DFT results

- hexagonal Ni2MnCs3F9 (space group P6_3/mmc, No. 194): r²SCAN maximum local spin moment 4.590 μ_B
- Heusler SnFe2Ti: r²SCAN average volume per atom 13.5 Å³ per atom [measured: volume = 13.96 Å³/atom (diffraction)]
- fluorite-type NiSi2, at 12 GPa: PBE density of states within about 0.2 eV of the Fermi energy 0.288 states/eV per atom, avg. Fermi velocity vF 6.373 10⁵ m/s
- hexagonal InGa2N3 (space group P6_3mc, No. 186): PBE crystal density 6.234 g/cm^3, mean NN distance 1.993 angstrom, unit cell dimension a 3.334 angstrom, unit cell dimension c 16.40 angstrom, mean distance between the indium site and the 4 closest atoms 2.131 angstrom